* LiAlI₄ [I4̄]: PET-MAD-S 1.6 (machine-learned potential) average volume per atom 40.4 Å^3/atom
* Pd9Al2Sn [P-3m1]: SCAN electronic density of states near the Fermi level (within about 0.4 eV) 0.659 states/eV per atom
* InGa₃N₄ [R3m]: DFT (r2SCAN) (remark: doubtful) c-axis κ_lat at 300 K 42.03 W m-1 K-1 [expt.: In0.25Ga0.75N (alloy, P63mc): thermal conductivity = 2.8 W/(m K) (film, 608 nm, 295 K, time-domain thermoreflectance)]
* CuAl [Pmmm], on the lattice of PtAl: PET-OMAD-S (machine-learned potential) (remark: doubtful: this method may have relaxed the cell to another structure than the given one; without LO-TO splitting) highest optical phonon frequency at Γ 192 1/cm
* Sr₂Zn₃ [Immm]: DFT (LDA) electronic density of states near the Fermi level (within about 0.2 eV) 0.529 states/eV per atom
* Au₂In₂TeSe₃ [P1]: hybrid DFT (HSE06) (remark: doubtful: it includes the strain energy of another functional's geometry) AuInTe₂–AuInSe₂ mixing energy (P1 endmembers as reference) 0.559 meV/atom
* SrHSBr [P6₃mc]: RPA@r2SCAN heat of formation -1.64 eV/atom
* CaGaAlS₄ [Cmcm]: DFT (r2SCAN) lowest zone-center optical phonon frequency (negative if imaginary) 57.04 1/cm, lattice thermal conductivity at 300 K, averaged over x, y and z 8.332 W m-1 K-1, directionally averaged lattice thermal conductivity at 300 K without isotope scattering 8.401 W m-1 K-1
* MgAg₂Sn [P4/mmm]: MS1 (remark: doubtful) average vF 10.94 10⁵ m/s
* BaSrMoWO8 [I-4m2]: DFT-PBEsol average volume per atom 17.8 Å^3/atom
* Ca₃Zr₂TiN₆ [C2/m]: AM05 (remark: doubtful: the gap is so narrow that the bands may be inverted) orientationally averaged effective hole mass (harmonic average) 0.373 m0
* famatinite Cu3SbS4 [I-42m], +2.4% biaxial strain in the (100) plane, other dimensions held: DFT-PBEsol (remark: without LO-TO splitting) highest optical phonon frequency at Γ 283 1/cm [expt.: Cu3SbS4 (I-42m): highest zone-centre phonon = 344 cm⁻¹ (film, Raman)]
* InN [F4̄3m]: revM06 calculated bandgap 2.03 eV [expt.: band gap = 0.61 eV (zincblende, direct)]
* Mn₃Pd₂PtNi₆ [C2/m]: HSE03 (remark: doubtful: the cell isn't fully relaxed) electronic density of states near the Fermi level (within about 0.4 eV) 0.381 states/eV per atom, spin polarization near the Fermi level -37.27 %, largest atomic spin magnetic moment 4.271 μ_B, MnPtNi₂–MnPdNi₂ mixing energy (P4/mmm endmembers as reference) 4.171 meV/atom
* Pd₇Cu [Fm3̄m]: vdW-DF3-opt1 electronic density of states near the Fermi level (within about 0.2 eV) 1.513 states/eV per atom, modulus of rigidity (Hill average) 54.80 GPa, E_VRH 150.3 GPa, elastic stiffness c11 237.5 GPa, elastic stiffness c12 173.3 GPa, elastic stiffness c44 78.40 GPa
* Sc₆IrRuPt₄ [C2/m]: BEEF-vdW (remark: doubtful: the cells may differ in a second way, such as a distortion that only some of them made, so their differences needn't come from the stated change) electronic density of states near the Fermi level (within about 0.4 eV) 0.588 states/eV per atom
* Sc2MoB6 [P6/mmm]: DFT (r2SCAN) (remark: without LO-TO splitting) highest optical phonon frequency at Γ 859 1/cm
* HInS₂ [R3m]: RPA@r2SCAN heat of formation -0.53 eV/atom
* HfZrN₂ [P4/mmm]: RPA@r2SCAN heat of formation -1.81 eV/atom
* NbVW [P-3m1], +3.6% shear strain between [0001] and [1-100]: DFT (LDA) electronic density of states near the Fermi level (within about 0.2 eV) 1.098 states/eV per atom, strain energy per atom 4.096 meV/atom, shear stress 2.603 GPa
* Pb₂CdSnTe₄ [R3̄m]: BEEF-vdW orientationally averaged effective hole mass (harmonic average) 0.324 m0
* Li₃Zr₃PdPt₂Ga₃ [Imm2]: MS-B86bl (remark: doubtful) average electron effective mass 1.55 m0
* NbO₂ [Pa3̄]: DFT (LDA) electronic density of states near the Fermi level (within about 0.4 eV) 0.842 states/eV per atom
* K₂HgSiSe₄ [I4̄2m], -2.4% [001] uniaxial strain: DFT-PBEsol static εr 10.6